First-principles data

Compound, Symmetry, Case, experimental value, Method, Melting temperature Tm [K]
PbFCl-type BaClF, -, -, melting point = 1278 K (thermal analysis), DFT (r2SCAN), 1187
rock-salt strontium monoselenide, -, 2 GPa, SrSe (Fm-3m) at ambient pressure: melting point = 1873 K (phase diagram), DFT (r2SCAN), 2896
thallium bismuth disulfide, R-3m, -, melting point = 1013 K, DFT (r2SCAN), 1002
antifluorite dipotassium telluride, -, -, melting point = 1193 K (differential thermal analysis), DFT (r2SCAN), 926.4
rock-salt RbI, Fm-3m, -, melting point = 920 K (evaluated literature value), DFT (r2SCAN), 810.5
roquesite (copper indium disulfide), -, -, melting point = 1400 K (chalcopyrite), DFT (PBEsol), 1132
rock-salt lead(II) selenide, -, 0.5 GPa, "PbSe (rock salt, Fm-3m) at ambient pressure: melting point = 1078 °C, or 1351 K", DFT (PBEsol), 1327
zinc(II) selenide, -, -, melting point = 1520 °C, DFT (r2SCAN), 1602
rock-salt NaF, Fm-3m, -, melting point = 1265 K, DFT (r2SCAN), 1265
CsCl-type caesium bromide, Pm-3m, -, melting point = 636 °C (approximate), DFT (r2SCAN), 731.1
rock-salt CsCl, Fm-3m, -, melting point = 918 K (NaCl type), DFT (r2SCAN), 821.0
cadmium(II) telluride, -, -, melting point = 1098 °C (cubic), DFT (r2SCAN), 1270
B20 GeRu, -, 3 GPa, GeRu (P213) at ambient pressure: melting point = 1778 K (differential thermal analysis), DFT (r2SCAN), 1695
lithium fluoride, -, -, "melting point = 842 °C, or 1115 K (rocksalt)", DFT (r2SCAN), 1161
aluminium antimonide, -, -, melting point = 1080 °C (zincblende), DFT (r2SCAN), 1395
calcia, -, 12 GPa, "CaO (lime, Fm-3m) at ambient pressure: melting point = 2927 °C", DFT (r2SCAN), 4008
rock-salt rubidium chloride, -, -, melting point = 715 °C, DFT (r2SCAN), 904.9
cadmium diarsenide, I4_122, -, melting point = 621 °C (tetragonal), DFT (r2SCAN), 862.8
zinc-blende aluminium phosphide, -, -, melting point = 2803 K (quoted from Berger), DFT (r2SCAN), 2224
rock-salt lithium iodide, -, -, melting point = 742 K (evaluated literature value), DFT (r2SCAN), 573.0
B1 lithium chloride, -, -, melting point = 883 K (evaluated literature value), DFT (r2SCAN), 812.2
rock-salt tin monotelluride, -, 6 GPa, "SnTe (rock salt, Fm-3m) at ambient pressure: melting point = 807 °C, or 1080 K", DFT (PBEsol), 919.2
muriate of potash, -, -, melting point = 771 °C (sylvite), DFT (r2SCAN), 926.6
stannite-type Cu2HgS4Sn, -, -, "melting point = 845 °C (tetragonal, congruent)", DFT (PBEsol), 833.8
matlockite ClFPb, -, -, melting point = 874 K, DFT (r2SCAN), 774.8
chalcopyrite AgAlS2, I-42d, -, melting point = 1323 K, DFT (r2SCAN), 1346
tetragonal AIS, -, -, melting point = 1150 K (chalcopyrite), DFT (r2SCAN), 1204
zinc telluride, -, -, melting point = 1568 K (handbook value), DFT (r2SCAN), 1431
antifluorite dimagnesium silicide, -, -, "melting point = 1102 °C, or 1375 K (congruent, thermal analysis)", DFT (r2SCAN), 1405
B20 CoSi, P213, at 4 GPa, "CoSi (B20, P213) at ambient pressure: melting point = 1460 °C", DFT (r2SCAN), 2073
rock-salt sodium iodide, -, 4 GPa, NaI (Fm-3m) at ambient pressure: melting point = 935 K, DFT (r2SCAN), 1521
BiLiS2, R-3m, -, -, DFT (r2SCAN), 1126